* LaY3Sb4 (Cmmm): r2SCAN+rVV10 (remark: metallic, and in good metals electrons carry most of the heat) bulk/shear modulus ratio 1.64, vl 4.37 km s⁻¹, S-wave velocity VS 2.53 km s⁻¹, Debye-averaged speed of sound 2.81 km s⁻¹, Debye temperature (ΘD) 267 K, minimum phonon thermal conductivity 0.53 W/(m·K)
* C9H13NO2S (P2_1): r2SCAN+rVV10 bulk/shear modulus ratio 1.95, vl 3.89 km s⁻¹, S-wave velocity VS 2.15 km s⁻¹, Debye-averaged speed of sound 2.39 km s⁻¹, Debye temperature (ΘD) 344 K, minimum phonon thermal conductivity 1.1 W/(m·K)
* BaBiO6SbSr (P-1): r2SCAN bulk/shear modulus ratio 2.33, vl 5.43 km s⁻¹, S-wave velocity VS 2.83 km s⁻¹, Debye-averaged speed of sound 3.17 km s⁻¹, Debye temperature (ΘD) 381 K, minimum phonon thermal conductivity 1.0 W/(m·K)
* InNb6W (Pm-3): r2SCAN (remark: metallic, and in good metals electrons carry most of the heat) bulk/shear modulus ratio 2.49, vl 5.40 km s⁻¹, S-wave velocity VS 2.76 km s⁻¹, Debye-averaged speed of sound 3.09 km s⁻¹, Debye temperature (ΘD) 351 K, minimum phonon thermal conductivity 0.88 W/(m·K)
* Ga4IrPd3 (R3): r2SCAN (remark: metallic, and in good metals electrons carry most of the heat) bulk/shear modulus ratio 3.09, vl 4.61 km s⁻¹, S-wave velocity VS 2.20 km s⁻¹, Debye-averaged speed of sound 2.47 km s⁻¹, Debye temperature (ΘD) 301 K, minimum phonon thermal conductivity 0.84 W/(m·K)
* FeSi2V5 (P-4m2): r2SCAN (remark: metallic, and in good metals electrons carry most of the heat) bulk/shear modulus ratio 1.52, vl 7.68 km s⁻¹, S-wave velocity VS 4.55 km s⁻¹, Debye-averaged speed of sound 5.04 km s⁻¹, Debye temperature (ΘD) 650 K, minimum phonon thermal conductivity 1.8 W/(m·K)
* MnSi2Zr (Pbam): r2SCAN (remark: metallic, and in good metals electrons carry most of the heat) bulk/shear modulus ratio 1.27, vl 7.04 km s⁻¹, S-wave velocity VS 4.36 km s⁻¹, Debye-averaged speed of sound 4.81 km s⁻¹, Debye temperature (ΘD) 582 K, minimum phonon thermal conductivity 1.4 W/(m·K)
* CrMoTe4 (P1): r2SCAN+rVV10 (remark: metallic, and in good metals electrons carry most of the heat) bulk/shear modulus ratio 1.92, vl 2.81 km s⁻¹, S-wave velocity VS 1.56 km s⁻¹, Debye-averaged speed of sound 1.74 km s⁻¹, Debye temperature (ΘD) 174 K, minimum phonon thermal conductivity 0.38 W/(m·K)
* Ca4GaP (P4/mmm): r2SCAN (remark: metallic, and in good metals electrons carry most of the heat) bulk/shear modulus ratio 1.61, vl 5.25 km s⁻¹, S-wave velocity VS 3.06 km s⁻¹, Debye-averaged speed of sound 3.40 km s⁻¹, Debye temperature (ΘD) 326 K, minimum phonon thermal conductivity 0.66 W/(m·K)
* AgIn3La3Rh2 (P-62m): r2SCAN (remark: metallic, and in good metals electrons carry most of the heat) bulk/shear modulus ratio 2.86, vl 3.79 km s⁻¹, S-wave velocity VS 1.85 km s⁻¹, Debye-averaged speed of sound 2.08 km s⁻¹, Debye temperature (ΘD) 215 K, minimum phonon thermal conductivity 0.50 W/(m·K)
* AuBi2Sr4 (R-3m): r2SCAN+rVV10 (remark: metallic, and in good metals electrons carry most of the heat) bulk/shear modulus ratio 1.89, vl 2.94 km s⁻¹, S-wave velocity VS 1.63 km s⁻¹, Debye-averaged speed of sound 1.82 km s⁻¹, Debye temperature (ΘD) 165 K, minimum phonon thermal conductivity 0.32 W/(m·K)
* CaAl2Si2O8 (P-1): r2SCAN bulk/shear modulus ratio 2.25, vl 7.38 km s⁻¹, S-wave velocity VS 3.90 km s⁻¹, Debye-averaged speed of sound 4.36 km s⁻¹, Debye temperature (ΘD) 551 K, minimum phonon thermal conductivity 1.5 W/(m·K); vs expt.: CaAl2Si2O8 (anorthite, P-1): longitudinal speed of sound 7050 m/s (298 K, average over crystal directions), transverse speed of sound 3800 m/s (298 K, average over crystal directions)
* AgZn3Al (Cm): r2SCAN (remark: metallic, and in good metals electrons carry most of the heat) bulk/shear modulus ratio 3.42, vl 4.24 km s⁻¹, S-wave velocity VS 1.94 km s⁻¹, Debye-averaged speed of sound 2.19 km s⁻¹, Debye temperature (ΘD) 264 K, minimum phonon thermal conductivity 0.74 W/(m·K)
* S6Sc3Y2 (C2/m): r2SCAN (remark: metallic, and in good metals electrons carry most of the heat) bulk/shear modulus ratio 1.53, vl 6.49 km s⁻¹, S-wave velocity VS 3.84 km s⁻¹, Debye-averaged speed of sound 4.25 km s⁻¹, Debye temperature (ΘD) 461 K, minimum phonon thermal conductivity 1.0 W/(m·K)
* Hf4P5Sc (R-3m): r2SCAN (remark: metallic, and in good metals electrons carry most of the heat) bulk/shear modulus ratio 1.67, vl 5.46 km s⁻¹, S-wave velocity VS 3.15 km s⁻¹, Debye-averaged speed of sound 3.50 km s⁻¹, Debye temperature (ΘD) 397 K, minimum phonon thermal conductivity 0.95 W/(m·K)
* Ti4Co3 (R-3): r2SCAN (remark: metallic, and in good metals electrons carry most of the heat) bulk/shear modulus ratio 1.83, vl 6.10 km s⁻¹, S-wave velocity VS 3.43 km s⁻¹, Debye-averaged speed of sound 3.82 km s⁻¹, Debye temperature (ΘD) 473 K, minimum phonon thermal conductivity 1.2 W/(m·K)
* Co6FeGa5 (Cmmm): r2SCAN (remark: metallic, and in good metals electrons carry most of the heat) bulk/shear modulus ratio 1.92, vl 5.83 km s⁻¹, S-wave velocity VS 3.23 km s⁻¹, Debye-averaged speed of sound 3.60 km s⁻¹, Debye temperature (ΘD) 473 K, minimum phonon thermal conductivity 1.3 W/(m·K)
* AlBaHSi (P3m1): r2SCAN bulk/shear modulus ratio 1.28, vl 5.36 km s⁻¹, S-wave velocity VS 3.32 km s⁻¹, Debye-averaged speed of sound 3.66 km s⁻¹, Debye temperature (ΘD) 393 K, minimum phonon thermal conductivity 0.87 W/(m·K)
* AsPd8Y2 (P4/mmm): r2SCAN (remark: metallic, and in good metals electrons carry most of the heat) bulk/shear modulus ratio 2.68, vl 4.67 km s⁻¹, S-wave velocity VS 2.33 km s⁻¹, Debye-averaged speed of sound 2.62 km s⁻¹, Debye temperature (ΘD) 303 K, minimum phonon thermal conductivity 0.79 W/(m·K)
* In3Pd4Zr (P4/mmm): r2SCAN (remark: metallic, and in good metals electrons carry most of the heat) bulk/shear modulus ratio 3.44, vl 4.34 km s⁻¹, S-wave velocity VS 1.99 km s⁻¹, Debye-averaged speed of sound 2.24 km s⁻¹, Debye temperature (ΘD) 256 K, minimum phonon thermal conductivity 0.68 W/(m·K)
* orthorhombic germanium monosulfide: r2SCAN+rVV10 bulk/shear modulus ratio 1.31, vl 3.89 km s⁻¹, S-wave velocity VS 2.39 km s⁻¹, Debye-averaged speed of sound 2.64 km s⁻¹, Debye temperature (ΘD) 284 K, minimum phonon thermal conductivity 0.63 W/(m·K)
* Sc4PTe2Se (P2/m): r2SCAN (remark: metallic, and in good metals electrons carry most of the heat) bulk/shear modulus ratio 1.56, vl 5.37 km s⁻¹, S-wave velocity VS 3.16 km s⁻¹, Debye-averaged speed of sound 3.50 km s⁻¹, Debye temperature (ΘD) 370 K, minimum phonon thermal conductivity 0.82 W/(m·K)
* BaSrCu2Sn4 (Amm2): r2SCAN (remark: metallic, and in good metals electrons carry most of the heat) bulk/shear modulus ratio 1.78, vl 3.75 km s⁻¹, S-wave velocity VS 2.13 km s⁻¹, Debye-averaged speed of sound 2.36 km s⁻¹, Debye temperature (ΘD) 236 K, minimum phonon thermal conductivity 0.50 W/(m·K)
* LiMoO6P (P2_1/c): r2SCAN bulk/shear modulus ratio 1.57, vl 5.69 km s⁻¹, S-wave velocity VS 3.34 km s⁻¹, Debye-averaged speed of sound 3.70 km s⁻¹, Debye temperature (ΘD) 476 K, minimum phonon thermal conductivity 1.3 W/(m·K)
* BaPt3AuGa (P-6m2): r2SCAN (remark: metallic, and in good metals electrons carry most of the heat) bulk/shear modulus ratio 3.30, vl 3.65 km s⁻¹, S-wave velocity VS 1.70 km s⁻¹, Debye-averaged speed of sound 1.91 km s⁻¹, Debye temperature (ΘD) 210 K, minimum phonon thermal conductivity 0.53 W/(m·K)
* BiMnO4 (I4_1/amd): r2SCAN+U bulk/shear modulus ratio 3.10, vl 5.07 km s⁻¹, S-wave velocity VS 2.41 km s⁻¹, Debye-averaged speed of sound 2.71 km s⁻¹, Debye temperature (ΘD) 335 K, minimum phonon thermal conductivity 0.95 W/(m·K)
* C16H16I2O14Zn2 (C2): r2SCAN+rVV10 bulk/shear modulus ratio 1.97, vl 3.76 km s⁻¹, S-wave velocity VS 2.07 km s⁻¹, Debye-averaged speed of sound 2.30 km s⁻¹, Debye temperature (ΘD) 304 K, minimum phonon thermal conductivity 0.86 W/(m·K)
* Ba2SrAl2Sn2 (Immm): r2SCAN (remark: metallic, and in good metals electrons carry most of the heat) bulk/shear modulus ratio 1.54, vl 3.74 km s⁻¹, S-wave velocity VS 2.20 km s⁻¹, Debye-averaged speed of sound 2.44 km s⁻¹, Debye temperature (ΘD) 223 K, minimum phonon thermal conductivity 0.43 W/(m·K)
* CuMg3O4 (Pm-3m): r2SCAN bulk/shear modulus ratio 1.59, vl 8.47 km s⁻¹, S-wave velocity VS 4.95 km s⁻¹, Debye-averaged speed of sound 5.49 km s⁻¹, Debye temperature (ΘD) 779 K, minimum phonon thermal conductivity 2.3 W/(m·K)
* MgMnB4 (Cmmm): r2SCAN (remark: metallic, and in good metals electrons carry most of the heat) bulk/shear modulus ratio 1.15, vl 10.4 km s⁻¹, S-wave velocity VS 6.58 km s⁻¹, Debye-averaged speed of sound 7.23 km s⁻¹, Debye temperature (ΘD) 1047 K, minimum phonon thermal conductivity 3.1 W/(m·K)
* Al20LuV2 (Fd-3m): r2SCAN (remark: metallic, and in good metals electrons carry most of the heat) bulk/shear modulus ratio 1.58, vl 7.17 km s⁻¹, S-wave velocity VS 4.21 km s⁻¹, Debye-averaged speed of sound 4.66 km s⁻¹, Debye temperature (ΘD) 550 K, minimum phonon thermal conductivity 1.4 W/(m·K); vs expt.: Debye temperature 502 K (CeCr2Al20-type cubic, ceramic, calorimetric, heat capacity)
* YInSi (Cmcm): r2SCAN (remark: metallic, and in good metals electrons carry most of the heat) bulk/shear modulus ratio 3.10, vl 4.24 km s⁻¹, S-wave velocity VS 2.01 km s⁻¹, Debye-averaged speed of sound 2.26 km s⁻¹, Debye temperature (ΘD) 238 K, minimum phonon thermal conductivity 0.57 W/(m·K)